Calculated properties

Calculations on GaBAl6P8 in P1 with PBE0 yield a calculated energy band gap of 2.81 eV.

When BAs (F-43m) is measured, the band gap is 1.82 eV (cubic (zinc blende), single crystal, 300 K, UV-visible absorption). With DFT-PBE, we obtain for c-BAs a calculated energy band gap of 1.18 eV.

In the lab, bulk LiMgN (alloy, Fm-3m) shows a band gap of 3.3 eV. Calculations on LiMgN(001) in Pnma, orthorhombic (12.5 Å film) with DFT-PBE yield a calculated energy band gap of 0.46 eV.

With DFT-PBE, we obtain for a film, in (100) orientation, of TiIrO4 (about 10 Å thick ({110} on the underlying tetragonal axes), with Se for the outermost O) a calculated energy band gap of 0.00 eV.

Calculations on ordered Hf0.5Ti0.5S2(010) in Cmmm, orthorhombic (4.2 Å film) with DFT-r2SCAN yield a calculated energy band gap of 0.00 eV.

Experimentally, bulk GaP0.5As0.5 (alloy, F-43m) has a band gap of 2.0 eV (300 K). Calculations on ordered GaP0.5As0.5(11-20) in P3m1, trigonal (3.9 Å film) with HSE06@PBE yield a calculated energy band gap of 2.58 eV.

Calculations on ordered Sn0.5Si0.5C in P6_3mc, hexagonal with DFT-HSE06 yield a calculated energy band gap of 1.93 eV.

Calculations on the (11-20) surface of GaAlSb2 in R3m (8.8 Å film) with HSE06@PBE yield a calculated energy band gap of 1.24 eV.

When bulk ScN (Fm-3m) is measured, the band gap is 0.9 eV. With revPBE, we obtain for rocksalt ScN(001) in Fm-3m, cubic (20.1 Å film) a calculated energy band gap of 0.00 eV.

Calculations on the (110) surface of AlScGaN3 in I4mm (8.6 Å film) with DFT-PBE yield a calculated energy band gap of 1.57 eV.

Calculations on ordered Hf0.5Zr0.5Se2 in Pc, monoclinic with DFT-PBE yield a calculated energy band gap of 0.70 eV.

With DFT-PBEsol, we obtain for 4H-Ge(0001) (6.6 Å film, hydrogen-capped) a calculated energy band gap of 0.69 eV.

In the lab, bulk SiO2 (amorphous, fused silica) shows a band gap of 9.0 eV (298 K). Calculations on α-cristobalite SiO2(100) (10.2 Å film) with DFT-PBE yield a calculated energy band gap of 2.26 eV.

With DFT-PBEsol, we obtain for Mg6P3Br2Cl in R32 a calculated energy band gap of 0.88 eV.

Measurements on bulk SnO2 (phase not stated) find a band gap of 3.5 eV (before swift heavy ion irradiation). Calculations on the (110) surface of anatase-type SnO2 in I41/amd (4.3 Å film) with HSE06@PBE yield a calculated energy band gap of 2.83 eV.

In the lab, BP (phase not stated) shows a band gap of 2.1 eV (approximate value). With DFT-PBE, we obtain for wurtzite BP in P63mc a calculated energy band gap of 0.89 eV.

Measurements on bulk Hg (solid) find a band gap of 0 eV (a metal, no gap). Calculations on Hg(11-20) in P6/mmm, hexagonal (11.2 Å film) with DFT-PBE yield a calculated energy band gap of 0.00 eV.

Calculations on InAlO3(10-10) in P6_3/mmc, hexagonal (5.6 Å film) with DFT-HSE06 yield a calculated energy band gap of 3.08 eV.

When InGaO3 (C2/m) is measured, the band gap is 3.3 eV (β-Ga2O3 type, approximate). Calculations on monoclinic InGaO3 in C2/m with HSE06@PBE yield a calculated energy band gap of 3.37 eV.

Experiment gives bulk Cd0.5Zn0.5Se (alloy, F-43m) a band gap of 2.1 eV (experimental value quoted from Adachi's 2009 compilation). With HSE06@PBE, we obtain for ordered Cd0.5Zn0.5Se(11-20) in R3m, rhombohedral (6.2 Å film) a calculated energy band gap of 2.56 eV.

Measurements on Mg0.5Zn0.5O (alloy, P63mc) find a band gap of 4.5 eV (film). With HSE06@PBE, we obtain for ordered Mg0.5Zn0.5O in P3m1, trigonal a calculated energy band gap of 3.59 eV.

As measured, bulk Sb2S3 (orthorhombic, Pnma) has a band gap of 1.7 eV (300 K). Calculations on a sheet of Sb2S3 in C2/m (1 layer) with HSE06@PBE yield a calculated energy band gap of 1.93 eV.

In experiments on bulk CaF2 (Fm-3m), the band gap is 12.0 eV (approximate value). Calculations on the (010) surface of CaF2 in Pnma (8.9 Å film) with HSE06@PBE yield a calculated energy band gap of 8.54 eV.

With DFT-PBE, we obtain for the (001) surface of Co2Al5 in C2/m (11.9 Å film) a calculated energy band gap of 0.00 eV.

Calculations on CaPbZrTiO6 in Pm with DFT-HSE06 yield a calculated energy band gap of 4.35 eV.

Calculations on Mg4I7Br in P3m1 with PBE0@PBE yield a calculated energy band gap of 5.17 eV.

When GaAs (F-43m) is measured, the band gap is 1.43 eV (sphalerite, at Γ). With DFT-PBEsol, we obtain for ZB GaAs a calculated energy band gap of 0.38 eV.

With HSE06@PBE, we obtain for a film, in (100) orientation, of MgSiO3 (about 10 Å thick (on the ordered crystal's own axes)) a calculated energy band gap of 5.02 eV.

When bulk In2O3 (corundum type, R-3c) is measured, the band gap is 3.0 eV (approximate). With DFT-r2SCAN, we obtain for corundum-type In2O3(0001) (4.9 Å film) a calculated energy band gap of 1.63 eV.

With DFT-PBEsol, we obtain for In2AlSb2As(11-20) in P3m1, trigonal (8.9 Å film) a calculated energy band gap of 0.87 eV.

With HSE06@PBE, we obtain for the (110) surface of Zn3SO2 in Cmc21 (10.2 Å film) a calculated energy band gap of 3.17 eV.

With DFT-PBEsol, we obtain for ordered Sc0.5Al0.5N in I4_1/amd, tetragonal a calculated energy band gap of 0.84 eV.